VMn2Al4 [Cmmm, orthorhombic] was studied in PBE, where its lattice constant a equals 5.196 Å, its lattice constant b equals 8.061 Å and its lattice constant c equals 4.811 Å.

GaInAsSb [R3m, rhombohedral] was studied in PET-MAD-S 1.6 (machine-learned potential) (remark: without LO-TO splitting), where its top optical phonon equals 239 cm⁻¹.

Within PBE+D3(BJ), MgSnO2 [Pm, monoclinic] is found to have a shear modulus (Hill average) of 19.88 GPa, a Young's modulus (Hill average) of 50.91 GPa, a Poisson's ratio (Hill average) of 0.280, a longitudinal speed of sound in a polycrystal of 3.899 km/s and a transverse speed of sound in a polycrystal of 2.155 km/s.

Within LDA, NiAl [R-3m, rhombohedral] (remark: doubtful: it includes the strain energy of another functional's geometry) is found to have an energy relative to the P213 structure of 239.2 meV/atom.

Within PBE0, Li2MgZrO4 [I-4m2, tetragonal] is found to have a calculated smallest direct gap of 5.689 eV.

PbSnSTe [P4/mmm, tetragonal] (at 2 GPa) was studied in PET-OMat-S (machine-learned potential), where its volume equals 29.4 Å³ per atom.

Within SevenNet-l3i5 (machine-learned potential), Ni2GaBi [Pmn21] (-0.75% uniaxial strain along [001]) is found to have a volume of 16.1 Å³ per atom.

Within GLLB-SC, matlockite (PbFCl) [P4/nmm] is found to have a calculated band gap of 5.83 eV. As measured, it has a band gap of 5.2 eV (single crystal, reflection spectroscopy).

HfIr3 [Pm-3m, cubic] was studied in LDA, where its lowest optical phonon at the zone centre (negative if imaginary) equals 138.8 cm⁻¹.

Within r2SCAN, In6P5As [P3m1] is found to have a calculated smallest direct gap of 0.778 eV.

Within PBEsol, SiO2 [P6222] (+3% uniaxial strain along [0001], other dimensions held) is found to have a mean electron mass of 0.51 electron masses. Measurements on SiO2 (amorphous) find an electron mass of 0.5 m_e (film, tunnelling effective mass, thermally grown thin oxide, Fowler-Nordheim tunnelling).

ordered Ta0.5Nb0.5N [P2/m, monoclinic] (at 6 GPa) was studied in LDA, where its longest distance from Nb to its first shell of neighbours equals 2.210 Å and its change in volume equals -1.610 %.